DFT results

1. Al2 B2 N3 Sb1 (Amm2), at a pressure of 2 GPa: PBEsol N(E) within ~0.2 eV of E_F 0.165 states/eV per atom
2. L10 ZnPd: PBE N(E) within ~0.2 eV of E_F 0.218 states/eV per atom, Fermi-surface average of v_F 11.21 10⁵ m/s
3. La3Tl (Pm-3m), +1.2% biaxial strain in the (001) plane: LDA N(E) within ~0.2 eV of E_F 1.439 states/eV per atom, Fermi-surface average of v_F 2.651 10⁵ m/s
4. Ge1 Ni6 Si2 (P-6), at a pressure of 5 GPa: PBEsol N(E) within ~0.2 eV of E_F 0.338 states/eV per atom
5. alpha-molybdenum disilicide (I4/mmm): PBE N(E) within ~0.2 eV of E_F 0.087 states/eV per atom
6. HfZr2S6 (I4/mmm): PBE N(E) within ~0.2 eV of E_F 0.144 states/eV per atom
7. intermetallic LaMnCo (Imma), +1.5% equibiaxial strain in (001): PBE N(E) within ~0.2 eV of E_F 0.897 states/eV per atom, spin polarization near the Fermi level -12.60 %, maximum local spin moment 2.874 μ_B, E_strain 1.929 meV per atom, mean in-plane stress σ_∥ (positive = tensile) 1.134 GPa
8. C1 N2 Nb4 Ta2 (C2), uniaxial ε_[001] = +1%, ε_⊥ = 0: SCAN N(E) within ~0.2 eV of E_F 0.310 states/eV per atom
9. CsCl-type cobalt aluminide: PBEsol N(E) within ~0.2 eV of E_F 0.442 states/eV per atom, Fermi-surface average of v_F 3.137 10⁵ m/s
10. HfRu2NiSi4 (Pm), +1% uniaxial strain along [001]: PBEsol N(E) within ~0.2 eV of E_F 0.338 states/eV per atom, E_strain 0.650 meV per atom, applied uniaxial stress (σ > 0 for tension) 1.511 GPa
11. Ge1 Si3 Ti2 (C2): PBE N(E) within ~0.2 eV of E_F 0.360 states/eV per atom
12. rock-salt SnSb (Fm-3m), +0.5% uniaxial strain along [001]: LDA N(E) within ~0.2 eV of E_F 0.437 states/eV per atom, Fermi-surface average of v_F 13.72 10⁵ m/s, E_strain 0.235 meV per atom, applied uniaxial stress (σ > 0 for tension) 0.716 GPa
13. WMoB2 (tungsten molybdenum boride) (I-4m2): PBEsol N(E) within ~0.2 eV of E_F 0.329 states/eV per atom
14. hexagonal epsilon-niobium nitride, initial space group P63/mmc, form 1: optB86b-vdW N(E) within ~0.2 eV of E_F 0.566 states/eV per atom
15. NaLiTe2 (sodium lithium telluride) (P6_3/mmc), +1.5% equibiaxial strain in (0001): PBE N(E) within ~0.2 eV of E_F 0.072 states/eV per atom, E_strain 2.043 meV per atom, mean in-plane stress σ_∥ (positive = tensile) 0.737 GPa
16. MoAs (I41md), on the lattice of NbAs: PBEsol N(E) within ~0.2 eV of E_F 0.770 states/eV per atom, Fermi-surface average of v_F 3.274 10⁵ m/s
17. rock-salt titanium nitride (Fm-3m): PBEsol N(E) within ~0.2 eV of E_F 0.405 states/eV per atom, Fermi-surface average of v_F 7.294 10⁵ m/s, VRH shear modulus G 202.5 GPa, Young's modulus (Voigt–Reuss–Hill average) 497.0 GPa, elastic stiffness c11 650.0 GPa, elastic stiffness c12 130.3 GPa [measured: shear modulus = 176.2 GPa, Young's modulus = 345 GPa, C11 = 625 GPa (cubic), C12 = 165 GPa (cubic)]
18. rock-salt indium nitride (Fm-3m): WC (remark: doubtful) N(E) within ~0.2 eV of E_F 0.011 states/eV per atom
19. tetragonal SRO (I4/mcm), -1.2% [100] uniaxial strain: r2SCAN N(E) within ~0.2 eV of E_F 0.249 states/eV per atom, spin polarization near the Fermi level -85.74 %, maximum local spin moment 1.431 μ_B, E_strain 1.162 meV per atom, applied uniaxial stress (σ > 0 for tension) -2.518 GPa [measured: unstrained SrRuO3 (perovskite, Pnma): ordered moment = 1.4 μB (for Ru, neutron diffraction)]
20. LaVO3 (lanthanum vanadite) (R-3c): PBEsol+U N(E) within ~0.2 eV of E_F 0.586 states/eV per atom, spin polarization near the Fermi level 100 %, maximum local spin moment 1.858 μ_B [measured: LaVO3 (distorted perovskite, Pnma): ordered moment = 1.3 μB (for V, neutron scattering)]
21. intermetallic Cu2CoNi (Fm-3m), at a pressure of 6 GPa: PBEsol N(E) within ~0.2 eV of E_F 1.325 states/eV per atom, spin polarization near the Fermi level -77.82 %, maximum local spin moment 1.534 μ_B
22. PtNiSi2 (platinum nickel silicide) (P4mm), +1% [100] uniaxial strain: PBEsol N(E) within ~0.2 eV of E_F 0.268 states/eV per atom, Fermi-surface average of v_F 5.596 10⁵ m/s, E_strain 0.271 meV per atom, applied uniaxial stress (σ > 0 for tension) 0.702 GPa
23. intermetallic NiSn4 (Ccce): PBE (remark: doubtful) N(E) within ~0.2 eV of E_F 0.388 states/eV per atom
24. TaRuNiCo (Pmmm): PBEsol N(E) within ~0.2 eV of E_F 0.902 states/eV per atom, Fermi-surface average of v_F 2.913 10⁵ m/s, spin polarization near the Fermi level -0.28 %, maximum local spin moment 0.677 μ_B